With DFT-PBEsol, we obtain for NaScTe2 in P63/mmc a hole mass (harmonic mean over directions) of 0.258 m_e, a shear modulus (Hill average) of 16.68 GPa, a Young's modulus (Hill average) of 43.27 GPa, an elastic constant C11 of 68.10 GPa and an elastic constant C12 of 21.69 GPa.
Calculations on ScMoFe in Imma with DFT-PBEsol yield a density of states within about 0.2 eV of the Fermi level of 0.835 states/eV per atom, a spin polarisation near the Fermi level of -13.83 % and a largest spin moment on one atom of 0.975 μB.
With DFT-r2SCAN, we obtain for Fe2Ni9Pb in P4/mmm, No. 123 (same cell size and shape as Fe2Ni9Ge) a net moment of 0.94 μB per atom.
With DFT-r2SCAN, we obtain for Nb6MnIn in Pm-3, No. 200 a density of 8.664 g/cm³, a mean distance to the nearest neighbour of 2.580 Å, a lattice constant a of 5.185 Å and a mean distance from the In site to its 12 nearest neighbours of 2.925 Å.
Calculations on InAsF6 in R-3, No. 148 with DFT-HSE06 yield a mean electron mass of 0.71 electron masses.
Calculations on Y3C in R-3m, No. 166 with DFT-PBEsol yield a volume of 24.5 Å³ per atom.
Calculations on Ta4Ir5Bi5 in I-4, No. 82 (same cell size and shape as Ta4Ir5Sb5) with DFT-r2SCAN yield a hole mass (harmonic mean over directions) of 0.637 m_e.
Calculations on Cu2HgSiS2TeSe in P1 (-1.5% biaxial strain in the (001) plane) with PET-OMAD-S (machine-learned potential) yield a volume of 21.3 Å³ per atom.
With r2SCAN+D3(BJ), we obtain for C26H26I2N2S3 in P-1 a hole mass (harmonic mean over directions) of 4.432 m_e.
With HSE06@PBE, we obtain for anti-K2NiF4-type K4OBr2 (+1% strain applied along the [110] axis) a theoretical smallest direct gap of 2.482 eV.
With PET-OMat-S (machine-learned potential), we obtain for ordered Ag2In0.5Ga2.5 in Cm, No. 8 an energy of formation of 0.04 eV per atom.
Calculations on TiTaRuCo3 in R3m, No. 160 with DFT-PBEsol yield a density of 11.04 g/cm³, a mean distance to the nearest neighbour of 2.493 Å, a lattice constant a of 4.705 Å, a lattice constant c of 11.93 Å and a mean distance from the Ta site to its 16 nearest neighbours of 2.823 Å.
Calculations on NiAg8In5 in Amm2 with DFT-r2SCAN yield a volume of 18.6 Å³ per atom.
Calculations on Ce2PtRh5B2 in I4/mmm, No. 139 with DFT-PBEsol yield a net moment of 0.10 μB per atom.
In the lab, C3S8 (P-1) shows a volume of 20.98 Å³/atom (diffraction). With HSE06+D3(BJ), we obtain for C3S8 in P-1 a volume of 19.9 Å³ per atom.
With DFT-PBEsol, we obtain for AmBi in R-3m, No. 166 a density of 11.60 g/cm³, a mean distance to the nearest neighbour of 3.187 Å, a lattice constant a of 4.491 Å, a lattice constant c of 11.12 Å and a mean distance from the Bi site to its 6 nearest neighbours of 3.187 Å.